{"formula": "Bi₃In₄S₁₂Sb", "sg": "No. 6", "xc": "PBEsol", "hole effective mass (harmonic mean over directions) [m0]": 0.985, "modulus of rigidity (Hill average) [GPa]": 17.07, "Young's modulus (Voigt–Reuss–Hill average) [GPa]": 44.69, "ω_max(Γ) of the simulation cell [cm-1]": 312.7, "enthalpy of mixing ΔH_mix from the Pnma end members InSbS₃ and InBiS₃ [meV per atom]": 0.988, "Poisson's ratio (Voigt–Reuss–Hill average)": 0.309}
{"formula": "Cu₄Sc₃Si₄Y", "sg": "No. 12", "xc": "PBEsol", "V/N [A^3/atom]": 16}
{"formula": "YCo3NiSn", "sg": "P2/m", "xc": "r²SCAN", "formation energy from the elements [eV/atom]": -0.2}
{"formula": "Ag₂CdS₄Ti", "sg": "No. 82", "xc": "MACE-MPA-0 (machine-learned potential)", "compression modulus [GPa]": 46}
{"formula": "Ti2CSb", "sg": "R-3m", "xc": "PBEsol", "Θ_D (elastic) [K]": 350.9}
{"formula": "CdSe", "sg": "Fm-3m", "case": "+1% biaxial strain in the (001) plane", "xc": "HSE12", "V/N [A^3/atom]": 23, "lab value": "unstrained CdSe (P63mc): volume 28.05 Å³/atom (diffraction)"}
{"formula": "scheelite-type lutetium orthovanadate", "xc": "HSE06", "calculated band gap [eV]": 4.2, "lab value": "LuVO4 (I41/amd): band gap 3.8 eV (single crystal)"}
{"formula": "AgBa₂CuGe₆", "sg": "No. 38", "xc": "PBEsol", "formation energy from the elements [eV/atom]": -0.4}
{"formula": "Ag₄Al", "sg": "No. 71", "case": "under 15 GPa", "xc": "WC", "V/N [A^3/atom]": 15}
{"formula": "Bi₄O₇", "sg": "No. 2", "case": "under biaxial strain of +1% in the (001) plane", "xc": "r²SCAN", "lowest optical phonon frequency at Γ (imaginary shown as negative) [cm-1]": 46.00, "average high-frequency dielectric constant": 6.056, "orientationally averaged refractive index in the long-wavelength limit": 2.461}
{"formula": "InBPAs", "sg": "Pmm2", "xc": "LDA", "electronic density of states near the Fermi level (within about 0.2 eV) [states/eV per atom]": 0.061}
{"formula": "TbAgTe2", "sg": "P-421m", "xc": "HSEsol", "total magnetic moment per atom [μ_B/atom]": 0.0}
{"formula": "Ir₄Mg₃Zr", "sg": "No. 229", "xc": "MS-PBEl", "remark": "doubtful: it includes the strain energy of another functional's geometry", "formation energy from the elements [eV/atom]": -0.5}
{"formula": "BiLaNa₂Te₄", "sg": "No. 10", "xc": "PBEsol", "lowest optical phonon frequency at Γ (imaginary shown as negative) [cm-1]": 32.36, "average high-frequency dielectric constant": 9.935, "orientationally averaged refractive index in the long-wavelength limit": 3.152}
{"formula": "akimotoite (MgSiO3)", "sg": "R-3", "case": "+0.75% uniaxial strain along [1-100]", "xc": "r²SCAN", "⟨ε_⊥⟩ [%]": -0.176}
{"formula": "ordered Hf₀.₅Zr₀.₅O₂", "sg": "No. 115", "xc": "HSE06", "calculated band gap [eV]": 5.7}
{"formula": "RbMgH2F", "sg": "P4/mmm", "case": "+2.25% uniaxial strain along [110]", "xc": "r²SCAN", "lowest optical phonon frequency at Γ (imaginary shown as negative) [cm-1]": 148.4, "average high-frequency dielectric constant": 2.853, "orientationally averaged refractive index in the long-wavelength limit": 1.689}
{"formula": "AgCu₂FrSe₂", "sg": "No. 12", "case": "under biaxial strain of -1% in the (010) plane", "xc": "r²SCAN", "cell parameter a [angstrom]": 9.832, "b-axis lattice constant [angstrom]": 5.382, "cell length c [angstrom]": 7.210, "crystallographic density D_x [g/cm^3]": 5.363, "average nearest-neighbor distance ⟨d_NN⟩ [angstrom]": 2.552, "shortest center-to-vertex distance in the Se coordination polyhedron [angstrom]": 2.277}
{"formula": "Cs2RbTlPd2S4", "sg": "Cm", "xc": "PBEsol", "lowest optical phonon frequency at Γ (imaginary shown as negative) [cm-1]": 32.93}
{"formula": "ordered Ge₀.₇₅Si₀.₂₅", "sg": "No. 160", "case": "under biaxial strain of -1% in the (0001) plane", "xc": "HSE06", "calculated band gap [eV]": 0.9}
{"formula": "BaMn2Bi2", "sg": "I4/mmm", "case": "at 1.5 GPa", "xc": "MACE-MPA-0 (machine-learned potential)", "V/N [A^3/atom]": 27}
{"formula": "YZnPO", "sg": "R-3m", "case": "+6.75% shear strain between [1-100] and [11-20]", "xc": "LDA", "ΔE vs. the undeformed cell [meV per atom]": 14.13, "stress in shear [GPa]": 4.269}
{"formula": "CaCd₂MgO₄", "sg": "No. 65", "xc": "LDA", "remark": "doubtful: it includes the strain energy of another functional's geometry", "enthalpy of mixing ΔH_mix from the Cmmm end members CaMg₃O₄ and CaCd₃O₄ [meV per atom]": 18.26}
{"formula": "ordered Ge₀.₅Si₅.₅C", "sg": "No. 160", "case": "under uniaxial strain of -2.4% in the [0001] direction", "xc": "r²SCAN", "V/N [A^3/atom]": 17}